Compound, Symmetry, Theory, Result, experimental value
arsenic triselenide (As2Se3), P-31c, r²SCAN+rVV10, solar absorptance at zero transmittance 44 %; light transmittance τ_v of a 10 nm layer 11 %; spectral width of the hyperbolic regime 0.00 eV; mean interband ε″ (800–2500 nm) 17, -
magnesium copper antimonide (MgCu9Sb2), R-3m, r²SCAN, "resistivity × MFP, worst axis 23.0 ×10⁻¹⁶ Ω m²", -
copper zinc fluoride (CuZnF4), C2/c, HSE, calculated minimum vertical gap between the valence and conduction bands 5.40 eV, -
intermetallic Ca4Cu3Ga, Pmm2, r²SCAN, 3d-projected electron count per Cu site in the occupied bands 9.8; centroid of the occupied Cu 3d PDOS (E_F = 0) -3.05 eV; 4s-projected electron count per Ga site in the occupied bands 1.7; centroid of the occupied Ga 4s PDOS (E_F = 0) -6.09 eV; 4p-projected electron count per Ga site in the occupied bands 3.2; centroid of the occupied Ga 4p PDOS (E_F = 0) -1.78 eV, -
monoclinic Y2O3, C2/m, r²SCAN, shear modulus 69.5 GPa; modulus of elasticity in tension 181 GPa; Poisson's ratio σ 0.30; D_calc 5.45 g/cm^3; B 152 GPa; universal elastic anisotropy index 0.88, "density 5.41 g/cm³ (monoclinic, theoretical (X-ray) density), bulk modulus 159 GPa (powder, pressure-volume equation of state); Y2O3 (Ia-3): shear modulus 67 GPa, Young's modulus 171.91 GPa (ceramic, dynamic elastic sphere resonance), Poisson's ratio 0.295 (293 K)"
C6H11Cl5OZr, P-1, r²SCAN+rVV10, magnitude of the O quadrupole coupling constant 8.73 MHz; highest pure quadrupole resonance frequency of oxygen 2.57 MHz, -
CaGeSe2, P4/mmm, r²SCAN, average Bader volume per Ca atom 13.3 Å3; average Bader volume per Ge atom 19.6 Å3; average Bader volume per Se atom 32.3 Å3, -
AgLaBaTe2S, Cmcm, r²SCAN+rVV10, average Bader volume per Ag atom 21.8 Å3; average Bader volume per Ba atom 27.8 Å3; average Bader volume per La atom 22.1 Å3; average Bader volume per Te atom 42.3 Å3; average Bader volume per S atom 28.5 Å3, -
AuGaBi3, Ima2, r²SCAN+rVV10, formation energy from the elements 0.05 eV/atom, -
intermetallic LaZn2Al, Amm2, r²SCAN, spectral width of the hyperbolic regime 0.00 eV; mean interband ε″ (800–2500 nm) 46, -
potassium bismuth nickel oxide (K3BiNi2O6), C2/m, r²SCAN+U, electron density-of-states effective mass 0.59 mₑ; conduction band effective density of states N_c at 300 K 1.1e+19 cm⁻³; ΔE to next CB (same spin) 0.65 eV; valence-band hole effective mass 9.1 mₑ; density of states effective mass of holes 9.9 mₑ; N_V (300 K) 7.8e+20 cm⁻³, -
YGdH2I4, P-6m2, r²SCAN+rVV10, closest Gd–H contact distance 2.31 Å; closest Y–H contact distance 2.31 Å; closest Y–I contact distance 3.13 Å; closest Gd–I contact distance 3.14 Å, -
intermetallic LaCuAu4In2, R-3m, r²SCAN, ⟨q_Bader⟩(La) 1.70 e; ⟨q_Bader⟩(Cu) 0.31 e; ⟨q_Bader⟩(Au) -0.83 e; ⟨q_Bader⟩(In) 0.65 e, -
Sr2CuAu2, C2/m, r²SCAN, 3d-projected electron count per Cu site in the occupied bands 9.9; centroid of the occupied Cu 3d PDOS (E_F = 0) -2.64 eV; 5d-projected electron count per Au site in the occupied bands 9.8; centroid of the occupied Au 5d PDOS (E_F = 0) -4.76 eV, -
intermetallic CaMgTl2, Fm-3m, r²SCAN, real permittivity ε′ at 633 nm -17; imaginary part of the dielectric function at 633 nm 4.9, -
lutetium copper oxide (Lu3CuO6), P-1, r²SCAN, 45 component of the elastic stiffness tensor in Voigt notation 7.5 GPa; 46 component of the elastic stiffness tensor in Voigt notation -6.6 GPa; 56 component of the elastic stiffness tensor in Voigt notation -11.2 GPa, -
lanthanum iridium silicide (LaIr2Si4), Pnma, r²SCAN, ⟨q_Bader⟩(La) 1.43 e; ⟨q_Bader⟩(Ir) -1.77 e; ⟨q_Bader⟩(Si) 0.53 e, -
gallium monoiodide (GaI), I4/mmm, r²SCAN+rVV10, calculated band gap 1.06 eV, -
FrPtS2O8, P-1, HSE, calculated minimum vertical gap between the valence and conduction bands 1.83 eV, -
Rb3Os2Br9, P63/mmc, r²SCAN+rVV10, closest Os–Br contact distance 2.50 Å; closest Rb–Br contact distance 3.52 Å, -
intermetallic LaMg2Zn, Cmcm, r²SCAN, magnitude of the Mg quadrupole coupling constant 3.04 MHz; highest pure quadrupole resonance frequency of magnesium 0.874 MHz; zz component of the Zn electric-field-gradient tensor in its principal axis system -1.46 ×10²¹ V/m²; asymmetry parameter η of the Zn EFG tensor 0.24; magnitude of the Zn quadrupole coupling constant 4.32 MHz; highest pure quadrupole resonance frequency of zinc 1.28 MHz, -
Ba6O5Se, C2/m, r²SCAN, energy above the ground-state hull 96 meV/atom; cohesive energy 5.01 eV/atom; D_calc 5.72 g/cm^3, -
actinium magnesium thallium hydride (AcMgTlH), P4/nmm, r²SCAN, density of states at the Fermi level with spin-orbit coupling 0.39 per eV per atom, -
C8H12BClN4Se2Zn, P-1, r²SCAN+rVV10, ⟨q_Bader⟩(Cl) -0.69 e, -
MoFeGaC, P-3m1, r²SCAN, closest Fe–C contact distance 1.96 Å; closest Mo–C contact distance 2.11 Å; closest Fe–Ga contact distance 2.60 Å, -
Cs2TlMoBr6, Fm-3m, r²SCAN+U+rVV10, 5p-projected electron count per Cs site in the occupied bands 6.0; DOS-weighted average of E − E_VBM over occupied Cs 5p states -7.25 eV; 6s-projected electron count per Tl site in the occupied bands 1.9; DOS-weighted average of E − E_VBM over occupied Tl 6s states -3.35 eV; 6p-projected electron count per Tl site in the occupied bands 1.0; 4d-projected electron count per Mo site in the occupied bands 4.6, -
intermetallic Ni4Cu3Zn2, C2/m, r²SCAN, density of states at the Fermi energy 0.48 per eV per atom, -
Ti5P2Te4, R-3m, r²SCAN+rVV10, shear modulus 36.8 GPa; modulus of elasticity in tension 92.2 GPa; Poisson's ratio σ 0.25; D_calc 5.99 g/cm^3; B 58.6 GPa; universal elastic anisotropy index 0.98, -
Cs2NaGdI6, Fm-3m, r²SCAN+rVV10 shifted to the HSE06 gap, direct-transition absorption onset at α = 10 × 10⁴ cm⁻¹ 5.00 eV; absorption coefficient at 589 nm from direct transitions 0.00 per μm; photovoltaic efficiency limit of a 0.5 μm film from direct optical transitions 0.0 %, -
chromium cobalt boride (Cr3Co3B4), Amm2, r²SCAN, bulk elastic modulus 223 GPa, -
K4AgAuP2, C2/m, r²SCAN+rVV10 shifted to the HSE06 gap, long-wavelength index of refraction 2.58; ion-clamped dielectric constant 6.66; refractive index at 589 nm 3.38; Δn(λ → ∞) 0.612; birefringence at 589 nm 1.637; direct-transition absorption onset at α = 1 × 10⁴ cm⁻¹ 2.05 eV, -
calcium platinum silicide (Ca2Pt2Si), Fdd2, r²SCAN, R(450 nm) 48 %; R(550 nm) 52 %; R(633 nm) 55 %; R(650 nm) 56 %, -